DFT (r2SCAN) gives LaZn2In (Fm-3m) an atomic volume of 22 Å³ per atom.
hybrid DFT (HSE06) predicts that CuAl3As2S2 (P-4m2, tetragonal) has an atomic volume of 21 Å³ per atom.
rigid-ion Morse (force field) predicts that the barium strontium zirconium oxide BaSrZr2O6 (Pmma, orthorhombic) (Pmma configuration, 67% heteroatomic pairs) has an atomic volume of 15 Å³ per atom.
Experiment gives HgS (F-43m) a volume of 25.05 Å³/atom (diffraction). PBEsol+D3(BJ) predicts that rock salt mercury sulfide has an atomic volume of 20 Å³ per atom.